Simulation summary

According to PET-OMat-S (machine-learned potential), NaLi2P (Fm-3m) has a speed of sound (longitudinal, polycrystalline) of 6.360 km/s, a transverse sound velocity v_t of the polycrystalline aggregate of 3.788 km/s and a θ_D from the mean sound velocity of 503.8 K.
According to PET-OMAD-S (machine-learned potential), CsCl-type SiRu (Pm-3m) has a speed of sound (longitudinal, polycrystalline) of 6.784 km/s, a transverse sound velocity v_t of the polycrystalline aggregate of 3.610 km/s and a θ_D from the mean sound velocity of 520.1 K.
According to PET-OMAD-S (machine-learned potential), CsCl-type ScCd has a speed of sound (longitudinal, polycrystalline) of 4.209 km/s, a transverse sound velocity v_t of the polycrystalline aggregate of 2.196 km/s and a θ_D from the mean sound velocity of 264.6 K.
In experiments on unstrained AlAs (F-43m), the longitudinal speed of sound is 5.7 km/s (approximate, derived from GaAs/AlAs superlattice line frequencies with elastic model, along growth axis, Raman folded acoustic phonons). In experiments on unstrained AlAs (cubic, F-43m), the Debye temperature is 417 K (300 K). According to PBEsol, zinc-blende aluminum arsenide (F-43m) (+3% strain applied along the [001] axis) has a speed of sound (longitudinal, polycrystalline) of 5.757 km/s, a transverse sound velocity v_t of the polycrystalline aggregate of 3.272 km/s and a θ_D from the mean sound velocity of 380.0 K.
Experiment gives CdO (Fm-3m) at ambient pressure a Debye temperature of 450 K. At the PBEsol level, CdO (cadmium oxide) (Fm-3m) (at a pressure of 6 GPa) shows a speed of sound (longitudinal, polycrystalline) of 5.395 km/s, a transverse sound velocity v_t of the polycrystalline aggregate of 2.525 km/s and a θ_D from the mean sound velocity of 364.1 K.
According to LDA, TiCuAl (F-43m) has a speed of sound (longitudinal, polycrystalline) of 6.550 km/s, a transverse sound velocity v_t of the polycrystalline aggregate of 3.616 km/s and a θ_D from the mean sound velocity of 482.1 K.
Measurements on NaI (NaCl structure, Fm-3m) at ambient pressure find a longitudinal speed of sound of 2.731 km/s (polycrystal, derived from elastic constants and density, VRH average) and a transverse speed of sound of 1.518 km/s (polycrystal, derived from elastic constants and density, VRH average). Measurements on NaI (rocksalt, Fm-3m) at ambient pressure find a Debye temperature of 164 K (calorimetric, low-temperature limit). According to PET-OMAD-S (machine-learned potential), rock-salt sodium iodide (at a pressure of 1.5 GPa) has a speed of sound (longitudinal, polycrystalline) of 3.043 km/s, a transverse sound velocity v_t of the polycrystalline aggregate of 1.639 km/s and a θ_D from the mean sound velocity of 174.5 K.
At the PET-OMAD-S (machine-learned potential) level, cubic Laves phase LaNi2 shows a speed of sound (longitudinal, polycrystalline) of 4.057 km/s, a transverse sound velocity v_t of the polycrystalline aggregate of 1.766 km/s and a θ_D from the mean sound velocity of 236.8 K.
At the PET-MAD-S 1.6 (machine-learned potential) level, KTaS3 (Pm-3m) shows a speed of sound (longitudinal, polycrystalline) of 5.724 km/s, a transverse sound velocity v_t of the polycrystalline aggregate of 3.159 km/s and a θ_D from the mean sound velocity of 370.3 K.
According to PBEsol, MgZnO2 (R-3m) (-0.8% uniaxial strain along [1-100]) has a speed of sound (longitudinal, polycrystalline) of 7.379 km/s, a transverse sound velocity v_t of the polycrystalline aggregate of 4.015 km/s and a θ_D from the mean sound velocity of 629.7 K.
In experiments on PbSe (Fm-3m) at ambient pressure, the transverse speed of sound is 1750 m/s, or 1.75 km/s (300 K, ultrasonic pulse-echo). In experiments on PbSe (NaCl type, Fm-3m) at ambient pressure, the longitudinal speed of sound is 3220 m/s. In experiments on PbSe (cubic, Fm-3m) at ambient pressure, the Debye temperature is 138 K (single crystal). At the PBEsol level, clausthalite (lead selenide) (at a pressure of 8 GPa) shows a speed of sound (longitudinal, polycrystalline) of 3.818 km/s, a transverse sound velocity v_t of the polycrystalline aggregate of 1.984 km/s and a θ_D from the mean sound velocity of 225.3 K.
According to MACE-MPA-0 (machine-learned potential), B2 SrCd has a speed of sound (longitudinal, polycrystalline) of 3.037 km/s, a transverse sound velocity v_t of the polycrystalline aggregate of 1.812 km/s and a θ_D from the mean sound velocity of 184.4 K.
In experiments on GaAs (F-43m) at ambient pressure, the longitudinal speed of sound is 5.15 km/s (acoustic velocity for backward Brillouin scattering), the transverse speed of sound is 3.35 km/s (single crystal, 300 K, piezoelectrically active shear mode) and the Debye temperature is 344 K (0 K). According to PET-OMAD-S (machine-learned potential), cubic gallium arsenide (at a pressure of 6 GPa) has a speed of sound (longitudinal, polycrystalline) of 5.020 km/s, a transverse sound velocity v_t of the polycrystalline aggregate of 2.606 km/s and a θ_D from the mean sound velocity of 314.6 K.
At the PET-OMAD-S (machine-learned potential) level, Ag3Sn (Pm-3m) shows a speed of sound (longitudinal, polycrystalline) of 3.720 km/s, a transverse sound velocity v_t of the polycrystalline aggregate of 1.508 km/s and a θ_D from the mean sound velocity of 193.4 K.
When SnSe (Pnma) is measured, the transverse speed of sound is 1250 m/s (ultrasonic pulse echo). When SnSe (orthorhombic distorted rock salt, Pnma) is measured, the Debye temperature is 188 K (300 K). When SnSe (α, Pnma) is measured, the longitudinal speed of sound is 2717 m/s. At the PBE level, NaCl-type tin selenide shows a speed of sound (longitudinal, polycrystalline) of 3.858 km/s, a transverse sound velocity v_t of the polycrystalline aggregate of 2.218 km/s and a θ_D from the mean sound velocity of 242.3 K.
According to PBEsol, Sc3RhAu2 (P-3m1) has a speed of sound (longitudinal, polycrystalline) of 4.252 km/s, a transverse sound velocity v_t of the polycrystalline aggregate of 1.949 km/s and a θ_D from the mean sound velocity of 249.2 K.
Experiment gives KI (Fm-3m) a longitudinal speed of sound of 2.623 km/s, a transverse speed of sound of 1.375 km/s (rock salt, single crystal, 300 K, Hill average of single-crystal constants, ultrasonic pulse) and a Debye temperature of 132 K (limit as T approaches 0 K). According to PBEsol, NaCl-type potassium iodide has a speed of sound (longitudinal, polycrystalline) of 2.521 km/s, a transverse sound velocity v_t of the polycrystalline aggregate of 1.381 km/s and a θ_D from the mean sound velocity of 130.7 K.
According to PET-OMAD-S (machine-learned potential), pyrite-type RuS2 (Pa-3) has a speed of sound (longitudinal, polycrystalline) of 7.246 km/s, a transverse sound velocity v_t of the polycrystalline aggregate of 4.348 km/s and a θ_D from the mean sound velocity of 587.7 K.
As measured, Mg2Ge (Fm-3m) has a Debye temperature of 488 K. According to PET-OMAD-S (machine-learned potential), antifluorite magnesium germanide has a speed of sound (longitudinal, polycrystalline) of 5.526 km/s, a transverse sound velocity v_t of the polycrystalline aggregate of 3.357 km/s and a θ_D from the mean sound velocity of 397.6 K.
Measurements on YPtSb (F-43m) find a longitudinal speed of sound of 4.409 km/s (polycrystal, 92.4% dense, ultrasonic pulse echo), a transverse speed of sound of 2.512 km/s (polycrystal, 92.4% dense, ultrasonic pulse echo) and a Debye temperature of 283 K (polycrystal, 92.4% dense, from elastic constants, from ultrasonic pulse-echo speeds of sound). At the PET-OMAD-S (machine-learned potential) level, YPtSb (yttrium platinum antimonide) (F-43m) shows a speed of sound (longitudinal, polycrystalline) of 4.248 km/s, a transverse sound velocity v_t of the polycrystalline aggregate of 2.329 km/s and a θ_D from the mean sound velocity of 270.9 K.
At the PBE level, Ag2AlGaTe4 (I-4) shows a speed of sound (longitudinal, polycrystalline) of 3.456 km/s, a transverse sound velocity v_t of the polycrystalline aggregate of 1.768 km/s and a θ_D from the mean sound velocity of 186.9 K.
According to PBEsol, L12 Pd3Sn (Pm-3m) has a speed of sound (longitudinal, polycrystalline) of 4.827 km/s, a transverse sound velocity v_t of the polycrystalline aggregate of 2.418 km/s and a θ_D from the mean sound velocity of 322.5 K.
At the MACE-MPA-0 (machine-learned potential) level, Heusler ZrCu2Al (Fm-3m) shows a speed of sound (longitudinal, polycrystalline) of 5.640 km/s, a transverse sound velocity v_t of the polycrystalline aggregate of 2.964 km/s and a θ_D from the mean sound velocity of 398.2 K.
As measured, ZnTe (F-43m) has a longitudinal speed of sound of 3.8 km/s (298 K) and a Debye temperature of 223 K. According to PBEsol, ZnTe (zinc telluride) (P63/mmc) has a speed of sound (longitudinal, polycrystalline) of 3.394 km/s, a transverse sound velocity v_t of the polycrystalline aggregate of 1.338 km/s and a θ_D from the mean sound velocity of 159.1 K.